According to r2SCAN, the O<sub>N</sub> defect (site 5 of 5) in rhombohedral Al<sub>2</sub>Sc<sub>2</sub>YN<sub>5</sub> (R3m, rhombohedral) (1-in-20 replacement) has a unit-cell edge length a of 3.122 Å, a c of 38.22 Å, a ⟨d<sub>NN</sub>⟩ (dopant site, 6-fold coordination) of 2.239 Å and a volume change per atom of -0.284 %. At the r2SCAN level, the Cu<sub>Li</sub> defect in hexagonal Ag<sub>3</sub>Li (P6<sub>3</sub>/mmc, hexagonal) (25% Cu doping) shows a unit-cell edge length a of 5.706 Å, a c of 4.655 Å, a ⟨d<sub>NN</sub>⟩ (dopant site, 12-fold coordination) of 2.836 Å and a volume change per atom of -1.079 %. At the r2SCAN+rVV10 level, the I<sub>S</sub> defect (next to 1 Mo and 2 W) in orthorhombic Mo<sub>2</sub>WTaS<sub>8</sub> (Pmm2, orthorhombic) (1-in-16 replacement) shows a unit-cell edge length a of 3.233 Å, a b of 12.33 Å, a c of 5.601 Å, a ⟨d<sub>NN</sub>⟩ (dopant site, 3-fold coordination) of 2.755 Å and a volume change per atom of 1.310 %. According to PBE, La2TiBiO6 (R3) has a unit-cell edge length a of 5.967 Å and a c of 16.01 Å. According to PBEsol, tetragonal CsO<sub>2</sub> (I4/mmm, tetragonal) (-2% biaxial strain in the (001) plane) has a unit-cell edge length a of 4.237 Å and a c of 7.160 Å. Experiment gives unstrained CsO2 (I4/mmm) a = 4.459, c = 7.332 Å (290 K, time-of-flight neutron powder diffraction). According to PBEsol, the Al<sub>Ga</sub> defect (next to 4 P) in trigonal Ga<sub>3</sub>P<sub>2</sub>As (P3m1, trigonal) (1-in-12 replacement) has a unit-cell edge length a of 3.900 Å, a c of 9.539 Å, a ⟨d<sub>NN</sub>⟩ (dopant site, 4-fold coordination) of 2.376 Å and a volume change per atom of 0.185 %. At the PBE+D3(BJ) level, the Zn<sub>Sb</sub> defect in trigonal AgSbI<sub>4</sub> (P3m1, trigonal) (1-in-4 replacement) shows a unit-cell edge length a of 4.247 Å, a c of 12.65 Å, a ⟨d<sub>NN</sub>⟩ (dopant site, 6-fold coordination) of 2.927 Å and a volume change per atom of -1.662 %. At the r2SCAN level, the H<sub>O</sub> defect (site 2 of 5) in tetragonal ReW<sub>3</sub>O<sub>12</sub> (P4/mmm, tetragonal) (1-in-24 replacement) shows a unit-cell edge length a of 7.588 Å, a c of 3.791 Å, a ⟨d<sub>NN</sub>⟩ (dopant site, 2-fold coordination) of 1.921 Å and a volume change per atom of -0.361 %. According to PBEsol, the Pb<sub>Ga</sub> defect (site 4 of 4) in a sheet of Ga<sub>4</sub>Se<sub>3</sub>S (1-in-16 replacement) has a unit-cell edge length a of 3.749 Å, a b of 6.493 Å, a thickness t measured between outermost atomic centres of 5.103 Å, a ⟨d<sub>NN</sub>⟩ (dopant site, 4-fold coordination) of 2.766 Å and a change in the in-plane area per atom of 1.995 %. At the PBE+D3(BJ) level, the Te<sub>Se</sub> defect (next to 3 In) in rhombohedral GaIn<sub>3</sub>Se<sub>2</sub>S<sub>2</sub> (R3m, rhombohedral) (1-in-8 replacement) shows a unit-cell edge length a of 3.906 Å, a c of 48.75 Å, a ⟨d<sub>NN</sub>⟩ (dopant site, 3-fold coordination) of 2.787 Å and a volume change per atom of 1.403 %. According to PBE, W2MoSi6 (C222) has a unit-cell edge length a of 4.613 Å, a b of 7.997 Å and a c of 6.633 Å. According to PBE, the Sb<sub>Pb</sub> defect in rock-salt PbSe (Fm-3m, cubic) (1-in-16 replacement) has a unit-cell edge length a of 6.199 Å, a ⟨d<sub>NN</sub>⟩ (dopant site, 6-fold coordination) of 2.996 Å and a volume change per atom of -0.464 %. At the PBE level, orthorhombic TiHf<sub>2</sub>CN<sub>2</sub> (Imm2, orthorhombic) shows a unit-cell edge length a of 3.178 Å, a b of 4.510 Å, a c of 9.529 Å, a mass density of 10.82 g/cm³, an avg. NN distance r<sub>NN</sub> of 2.218 Å and a minimum nearest-neighbour distance of 2.173 Å. At the PBE level, the Au<sub>Ni</sub> defect in perovskite NiKF<sub>3</sub> (1-in-6 replacement) shows a unit-cell edge length a of 4.120 Å, a ⟨d<sub>NN</sub>⟩ (dopant site, 6-fold coordination) of 2.299 Å and a volume change per atom of 4.901 %. According to PBE+D3(BJ), ZrSn2S4Se2 (P3m1) has a unit-cell edge length a of 3.699 Å and a c of 17.52 Å. At the rev-vdW-DF2 level, Bi substituting for W in NbWS2Se2 (P3m1) (1 in 4) shows a unit-cell edge length a of 3.419 Å, a c of 12.42 Å, a ⟨d<sub>NN</sub>⟩ (dopant site, 6-fold coordination) of 2.735 Å and a volume change per atom of 5.408 %.